First-principles data

We ran DFT (PBE) on a nanosheet of CoCl2 (+2% uniaxial strain in its plane, at right angles to a shortest lattice vector) and found that its ionisation energy is 6.30 eV.
When cubic ScF3 [Pm-3m] is calculated with GW (G₀W₀@PBE), the computed min. direct gap is 11.50 eV.
We ran rev-vdW-DF2 on hexagonal WSeTe [P63mc] and found that its computed electronic band gap is 0.78 eV.
When GaAl2B2N5 [Cm] (+2% uniaxial strain along [001], other dimensions held) is calculated with DFT (PBEsol), the computed min. direct gap is 2.979 eV.
We ran DFT (PBEsol) on trigonal ordered In0.25Al0.75N [P3m1] (-2.4% uniaxial strain along [0001]) and found that its lattice parameter a is 3.227 Å, its cell length c is 10.21 Å, its D_calc is 4.541 g/cm³, its mean nearest-neighbour (NN) spacing is 1.901 Å, its d_min(Al–first shell) is 1.861 Å and its largest Al–ligand distance in the first coordination shell is 1.936 Å.
We ran PBE+D3(BJ) on monoclinic GaNbSe4 [P2/m] (+1.6% biaxial strain in the (100) plane) and found that its density of electronic states g(E) within roughly 0.2 eV on either side of the Fermi level is 0.356 states/eV per atom, its strain energy is 3.144 meV/atom and its mean in-plane stress σ∥ (positive = tensile) is 1.453 GPa.
When hexagonal TaSnSe4 [P-6m2] is calculated with PBE+D3(BJ) (remark: without LO-TO splitting), the highest-frequency Γ mode without LO–TO splitting is 233 cm-1.
We ran DFT (PBEsol) on tetragonal CaLaScO4 [I4mm] and found that its enthalpy of formation is -2.83 eV atom⁻¹.
We ran PBEsol+D3(BJ) on rhombohedral In8TeSSe6 [R3m] (-3% biaxial strain in the (0001) plane, other dimensions held) and found that its computed electronic band gap is 0.69 eV.
As measured, unstrained BN (zincblende, F-43m) has an electronic permittivity of 4.5. We ran r2SCAN meta-GGA on c-BN (-1.2% uniaxial strain along [110]) and found that its wavenumber of the lowest-lying optical phonon at the Brillouin zone centre (negative if imaginary) is 1040 cm-1 and its average high-frequency dielectric constant is 4.449.
We ran DFT-LDA on Y2ZnP2Br2 [R3m] and found that its average volume per atom is 25.6 Å³/atom.
In the lab, SrTiO3 (cubic perovskite, Pm-3m) at ambient pressure shows a highest zone-centre phonon of 544 cm⁻¹ (single crystal, 300 K, infrared ellipsometry). When SrTiO3 [P4mm] (at 6 GPa) is calculated with DFT (PBEsol) (remark: without LO-TO splitting), the highest-frequency Γ mode without LO–TO splitting is 571 cm-1.
When Hf3NbO8 [Pmm2] is calculated with SevenNet-l3i5 (machine-learned potential), the average volume per atom is 11.3 Å³/atom.
When monoclinic HfSiC2 [Cm] is calculated with DFT (PBE) (remark: doubtful), the electron band mass is 0.74 m_e.
We ran r2SCAN meta-GGA on monoclinic Ga4Al2P5As [Cm] (-2% biaxial strain in the (001) plane) and found that its directionally averaged hole effective mass (harmonic mean) is 0.346 m_e.
We ran GFN1-xTB (tight binding) on orthorhombic Ge5C3 [Amm2] (remark: without LO-TO splitting) and found that its highest-frequency Γ mode without LO–TO splitting is 629 cm-1.
When orthorhombic AgLiO [Pmmm] (at 2.5 GPa) is calculated with DFT (PBEsol), the average volume per atom is 11.4 Å³/atom.
When orthorhombic Hf2ZrTiO8 [C222] (+4.5% biaxial strain in the (001) plane, other dimensions held) is calculated with rev-vdW-DF2 (remark: doubtful), the directionally averaged hole effective mass (harmonic mean) is 1.953 m_e.
When rhombohedral Pb2CGe [R3m] is calculated with r2SCAN meta-GGA (remark: doubtful: it includes the strain energy of another functional's geometry), the enthalpy of formation is 0.40 eV atom⁻¹.
When trigonal HfTi2CN2 [P3m1] is calculated with DFT (PBEsol), the density of electronic states g(E) within roughly 0.2 eV on either side of the Fermi level is 0.355 states/eV per atom, the Drude ħω_p (rms average over x, y and z) is 5.882 eV, the ab-plane unscreened plasma frequency is 6.059 eV, the c-axis Drude plasma frequency is 5.510 eV, the direction-averaged ρλ is 9.190 10⁻¹⁶ Ω m² and the (ρλ)_ab is 8.603 10⁻¹⁶ Ω m².
When rhombohedral BaSrTi2O6 [R3m] (-1% biaxial strain in the (0001) plane) is calculated with PBE+U (remark: doubtful), the directionally averaged hole effective mass (harmonic mean) is 1.114 m_e.
We ran mBJ on tetragonal LiBiTi2O6 [P4/mmm] (remark: doubtful) and found that its electron band mass is 0.92 m_e.
We ran DFT (PBE) on MoSi2-type Hf2Cu [I4/mmm] (on the lattice of Hf2Pd) (remark: without LO-TO splitting) and found that its highest-frequency Γ mode without LO–TO splitting is 152 cm-1.
We ran PBE+U on Eu3CrB7 [Cmcm] and found that its average volume per atom is 12.7 Å³/atom.